vacancy-ordered double perovskite Cs₂ZrBr₆ was studied in r2SCAN (remark: without LO-TO splitting), where its highest zone-center phonon frequency equals 223 cm-1.

monoclinic HfV₂PtS₈ (hafnium vanadium platinum sulfide) (#12) was studied in r2SCAN (remark: without LO-TO splitting), where its highest zone-center phonon frequency equals 357 cm-1.

rhombohedral AuCuF₆ (gold copper fluoride) (#148) (+3% shear strain between [0001] and [11-20]) was studied in PET-MAD-S 1.6 (machine-learned potential) (remark: without LO-TO splitting), where its highest zone-center phonon frequency equals 554 cm-1.

Within PET-OMat-S (machine-learned potential), cubic Cs₂NaAlF₆ (-1% biaxial strain in the (001) plane) (remark: without LO-TO splitting) is found to have a highest zone-center phonon frequency of 500 cm-1.

Within PET-OMAD-S (machine-learned potential), tetragonal CdZn₂SeTe₂ (#119) (remark: without LO-TO splitting) is found to have a highest zone-center phonon frequency of 194 cm-1.

Within PET-OMAD-S (machine-learned potential), TiIrRhIn (I-4m2) (remark: without LO-TO splitting) is found to have a highest zone-center phonon frequency of 236 cm-1.

orthorhombic Cd₃ZnTe₄ (cadmium zinc telluride) (#38) was studied in PBEsol (remark: without LO-TO splitting), where its highest zone-center phonon frequency equals 165 cm-1.

NaBiSSe (R3m) was studied in PBEsol (remark: without LO-TO splitting), where its highest zone-center phonon frequency equals 222 cm-1.

tetragonal GdIrSi₃ (gadolinium iridium silicide) (#107) was studied in HSE06 (remark: without LO-TO splitting), where its highest zone-center phonon frequency equals 425 cm-1.

Within PBEsol, 2H-SiC (P63mc) (remark: without LO-TO splitting) is found to have a highest zone-center phonon frequency of 826 cm-1. Measurements on SiC (3-layer polytype, F-43m) find a highest zone-centre phonon of 795 cm⁻¹ (Raman).

Within MACE-MPA-0 (machine-learned potential), tetragonal KBa₂SbO (#123) (remark: without LO-TO splitting) is found to have a highest zone-center phonon frequency of 255 cm-1.

CuAuAgIn (I-4m2) (on the lattice of PdAuAgIn) was studied in HISS (remark: without LO-TO splitting), where its highest zone-center phonon frequency equals 150 cm-1.

Within LDA, tetragonal AlGe₂Sb (#122) (+1.6% biaxial strain in the (001) plane) (remark: without LO-TO splitting) is found to have a highest zone-center phonon frequency of 359 cm-1.

Within r2SCAN, tetragonal intermetallic Mn₃Pt₂ (#123) (+2% uniaxial strain along [100]) (remark: not the ground state; doubtful; without LO-TO splitting) is found to have a highest zone-center phonon frequency of 258 cm-1.

Within MACE-MPA-0 (machine-learned potential), Ta3Rh5 (Cmmm) (-1.6% biaxial strain in the (001) plane) (remark: without LO-TO splitting) is found to have a highest zone-center phonon frequency of 218 cm-1.

trigonal Y₃Sc₂GaN₆ (yttrium scandium gallium nitride) (#156) was studied in PET-OMat-S (machine-learned potential) (remark: without LO-TO splitting), where its highest zone-center phonon frequency equals 593 cm-1.